formula  symmetry  experiment  method  remark  result
Fe15GaGe4  No. 123  -  DFT (r2SCAN)  -  largest atomic magnetic moment 2.74 Bohr magnetons; saturation magnetic polarisation Js 1.82 T; magnitude of the spin polarisation of the Fermi-level density of states 18 %; energy of the lowest non-ferromagnetic order relative to the ferromagnetic state 45 meV per magnetic atom
K2VO3  No. 63  -  r²SCAN+U  the magnetic order is undecided  largest atomic magnetic moment 0.75 Bohr magnetons; saturation magnetic polarisation Js 0.13 T; energy of the lowest non-ferromagnetic order relative to the ferromagnetic state 0.0 meV per magnetic atom
Fe2Be  No. 140  -  DFT (r2SCAN)  -  largest atomic magnetic moment 2.67 Bohr magnetons; saturation magnetic polarisation Js 1.87 T; magnitude of the spin polarisation of the Fermi-level density of states 34 %; energy of the lowest non-ferromagnetic order relative to the ferromagnetic state 178 meV per magnetic atom
ScMnGe2  No. 55  -  DFT (r2SCAN)  -  largest atomic magnetic moment 3.23 Bohr magnetons; saturation magnetic polarisation Js 0.00 T; magnitude of the spin polarisation of the Fermi-level density of states 0.00 %; energy of the lowest non-ferromagnetic order relative to the ferromagnetic state -31.7 meV per magnetic atom
popovite (Cu5O2(AsO4)2)  -  -  r²SCAN+U+rVV10  -  largest atomic magnetic moment 0.70 Bohr magnetons; saturation magnetic polarisation Js 0.00 T; energy of the lowest non-ferromagnetic order relative to the ferromagnetic state -12 meV per magnetic atom
Ba2La2Cu2Ti2O11  P4/mmm  -  r²SCAN+U  -  largest atomic magnetic moment 0.59 Bohr magnetons; saturation magnetic polarisation Js 0.00 T; energy of the lowest non-ferromagnetic order relative to the ferromagnetic state -165 meV per magnetic atom
TbMnSi  No. 129  ordered moment = 8.45 μB (for Tb, 2 K, neutron powder diffraction)  DFT (r2SCAN)  4f moments left out  largest atomic magnetic moment 3.60 Bohr magnetons; saturation magnetic polarisation Js 0.00 T; magnitude of the spin polarisation of the Fermi-level density of states 0.00 %; energy of the lowest non-ferromagnetic order relative to the ferromagnetic state -177 meV per magnetic atom
Fe7Sb10O18Br8  No. 2  -  r²SCAN+U+rVV10  the magnetic order is undecided  largest atomic magnetic moment 3.43 Bohr magnetons; saturation magnetic polarisation Js 0.17 T; energy of the lowest non-ferromagnetic order relative to the ferromagnetic state -3 meV per magnetic atom
YCr2Si2C  No. 123  -  DFT (r2SCAN)  -  largest atomic magnetic moment 1.35 Bohr magnetons; saturation magnetic polarisation Js 0.00 T; magnitude of the spin polarisation of the Fermi-level density of states 0.00 %; energy of the lowest non-ferromagnetic order relative to the ferromagnetic state -18 meV per magnetic atom
NaFe6Ge6  No. 71  -  DFT (r2SCAN)  -  largest atomic magnetic moment 2.44 Bohr magnetons; saturation magnetic polarisation Js 0.00 T; magnitude of the spin polarisation of the Fermi-level density of states 0.00 %; energy of the lowest non-ferromagnetic order relative to the ferromagnetic state -33 meV per magnetic atom
rhombohedral LaFeO3  -  LaFeO3 (Pnma): ordered moment = 4 μB (for Fe, 290 K, neutron powder diffraction), saturation magnetisation = 0.008294 T (weak ferromagnetism of canted antiferromagnet)  hybrid DFT (HSE06)  -  largest atomic magnetic moment 3.97 Bohr magnetons; saturation magnetic polarisation Js 0.00 T; energy of the lowest non-ferromagnetic order relative to the ferromagnetic state -227 meV per magnetic atom
Ca2TiTaO6  No. 11  -  DFT (r2SCAN)  -  largest atomic magnetic moment 0.49 Bohr magnetons; saturation magnetic polarisation Js 0.00 T; magnitude of the spin polarisation of the Fermi-level density of states 0.00 %; energy of the lowest non-ferromagnetic order relative to the ferromagnetic state -16 meV per magnetic atom
Mn3FeS6  No. 148  -  DFT (r2SCAN)  -  largest atomic magnetic moment 3.88 Bohr magnetons; saturation magnetic polarisation Js 0.46 T; magnitude of the spin polarisation of the Fermi-level density of states 100 %; energy of the lowest non-ferromagnetic order relative to the ferromagnetic state -157 meV per magnetic atom
Hf2TcCo  No. 225  -  DFT (r2SCAN)  -  largest atomic magnetic moment 1.21 Bohr magnetons; saturation magnetic polarisation Js 0.00 T; magnitude of the spin polarisation of the Fermi-level density of states 0.00 %; energy of the lowest non-ferromagnetic order relative to the ferromagnetic state -154 meV per magnetic atom
RuBe2  Fd-3m  -  DFT (r2SCAN)  -  largest atomic magnetic moment 0.65 Bohr magnetons; saturation magnetic polarisation Js 0.26 T; magnitude of the spin polarisation of the Fermi-level density of states 39 %; energy of the lowest non-ferromagnetic order relative to the ferromagnetic state 14.3 meV per magnetic atom
LiNi3O4  C2/m  -  r²SCAN+U  -  largest atomic magnetic moment 1.66 Bohr magnetons; saturation magnetic polarisation Js 0.17 T; energy of the lowest non-ferromagnetic order relative to the ferromagnetic state -48.1 meV per magnetic atom